Q: What does DFT (r2SCAN) give for monoclinic FrIn5S8 [C2/m]?
A: The ΔH_f is -0.89 eV per atom.

Q: What does r2SCAN + spin-orbit coupling give for beta-K2CO3?
A: The r2SCAN band gap with spin-orbit coupling is 4.61 eV.

Task: estimate the hybrid DFT (HSE06) result for Cs2CuNiCl6 [I4/mmm].
Answer: calculated band gap 2.37 eV

Q: What does r2SCAN shifted to the HSE06 gap give for trigonal AcSnSbO6 [P-31c]?
A: The threshold energy for direct absorption of 1 per micrometer is 5.40 eV, the calculated excess of the optical onset over the energy gap is 0.63 eV, the threshold energy for direct absorption of 10 per micrometer is 5.82 eV, the α_direct at λ = 589 nm is 0.00 per μm and the ideal solar cell efficiency for a 0.5 μm thick absorber with direct absorption only is 0.0 %.

Q: What does DFT (r2SCAN) give for monoclinic Pr2ZnPdO6 [P21/c]?
A: The m_h* (15° from a*) is 2.3 m0, the b-axis hole mass m_h,b is 2.7 m0 and the hole effective mass at 15° from the c axis is 3.5 m0.

Task: estimate the DFT (r2SCAN) result for Sc3MgFe [Pmma].
Answer: ΔH_f 0.05 eV per atom

Task: estimate the DFT (r2SCAN) result for monoclinic ScMn3P2 [C2/m].
Answer: N_3d(E_F) of Sc in states/(eV·Sc atom) 0.42, N_3d(E_F) of Mn in states/(eV·Mn atom) 0.53 and N_3p(E_F) of P in states/(eV·P atom) 0.099

Task: estimate the r2SCAN + spin-orbit coupling result for monoclinic C14H16N2OS [P21].
Answer: hole-band spin splitting 0.00 meV and spin splitting of the conduction band 0.00 meV

Q: What does r2SCAN+rVV10 give for tetragonal Cs2OsI2Cl4 [I4/mmm]?
A: The ΔH_f is -1.29 eV per atom.

Q: What does r2SCAN+U shifted to the HSE06 gap give for rhombohedral CaNiPt3O8 [R-3m]?
A: The ordinary refractive index at 589 nm is 2.38 and the c-axis refractive index at 589 nm is 2.03.

Q: What does DFT (r2SCAN) give for tetragonal La2Ni3IrP4 [P-4m2]?
A: The net magnetization is 0.13 μB per atom.

Q: What does DFT (r2SCAN) give for cubic YBe13 [Fm-3c]?
A: The R at λ = 450 nm is 44 %, the R at λ = 550 nm is 49 %, the R at λ = 633 nm is 48 % and the R at λ = 650 nm is 48 %.

Q: What does DFT (r2SCAN) give for olivine-type Cd2GeO4?
A: The calculated band gap is 1.75 eV.
When Cd2GeO4 (Pnma) is measured, the band gap is 3.15 eV (powder, photoelectrolysis spectra).

Task: estimate the DFT (r2SCAN) result for monoclinic NaRuO2F2 [P21/c].
Answer: max. atomic-sphere spin moment m_s 1.14 Bohr magnetons, avg. spin splitting (VBM − 1 eV to VBM) 0.043 eV, average spin splitting within 1 eV above the conduction band minimum 0.024 eV and energy difference E_non-AM − E_AM between the most stable non-altermagnetic and altermagnetic orders 0.0 meV per magnetic atom

Task: estimate the r2SCAN+rVV10 result for Ca5Sb4 [Cmce].
Answer: d_NN(Sb–Sb) 2.87 Å and first-neighbor distance r(Ca–Sb) 3.15 Å

Q: What does DFT (r2SCAN) give for tetragonal Ti2AuSn [I4/mmm]?
A: The ΔH_f is -0.46 eV per atom.

Task: estimate the DFT (r2SCAN) result for AgNbF6 [P-31c].
Answer: first-neighbor distance r(Nb–F) 1.91 Å and first-neighbor distance r(Ag–F) 2.44 Å

Q: What does hybrid DFT (HSE06) give for monoclinic VOF3 [Pm]?
A: The calculated band gap is 4.73 eV.

Task: estimate the DFT (r2SCAN) result for orthorhombic Sr2Pd5Cu5 [Pmmm].
Answer: G 49.8 GPa, modulus of elasticity 130 GPa, Poisson ratio (ν) 0.31, mass per unit volume 8.31 g/cc, K 111 GPa and universal elastic anisotropy (A_U) 0.06

Q: What does DFT (r2SCAN) give for monoclinic Ta5NbC4 [C2/m]?
A: The G is 151 GPa, the modulus of elasticity is 382 GPa, the Poisson ratio (ν) is 0.27, the mass per unit volume is 13.5 g/cc, the K is 273 GPa and the universal elastic anisotropy (A_U) is 0.24.

Task: estimate the r2SCAN+U result for monoclinic Bi2CoPdO6 [P21/c].
Answer: hole effective mass at 4° from the c axis 1.4 m0, b-axis hole mass m_h,b 3.0 m0 and m_h* (4° from a*) 6.2 m0

Task: estimate the DFT (r2SCAN) result for orthorhombic TmRhAl [Pnma] (remark: metallic, and in good metals electrons carry most of the heat).
Answer: B/G 3.13, longitudinal sound velocity 4.39 km s⁻¹, transverse elastic wave velocity v_t 2.08 km s⁻¹, average acoustic velocity 2.34 km s⁻¹, Debye temperature (Θ_D) 264 K and minimum lattice thermal conductivity κ_min 0.68 W/(m·K)

Task: estimate the DFT (r2SCAN) result for triclinic BaHg2TcF8 [P-1].
Answer: mean atoms-in-molecules (AIM) basin volume for Ba 24.5 Å^3, mean atoms-in-molecules (AIM) basin volume for Hg 27.7 Å^3, mean atoms-in-molecules (AIM) basin volume for Tc 10.3 Å^3 and mean atoms-in-molecules (AIM) basin volume for F 14.8 Å^3

Q: What does DFT (r2SCAN) give for tetragonal Gd2RuOsP2O2 [P-4m2]?
A: The D(E_F) with spin-orbit interaction is 0.21 per eV per atom.